Simulation summary

- Pb<sub>3</sub>ZrTi<sub>2</sub>O<sub>9</sub> (P4mm): DFT-PBEsol atomic volume 13.1 Å³ per atom
- molybdenum, +2.4% uniaxial strain along [111]: DFT-PBEsol atomic volume 15.4 Å³ per atom; vs expt.: unstrained Mo (Im-3m): volume 15.59 Å³/atom (diffraction)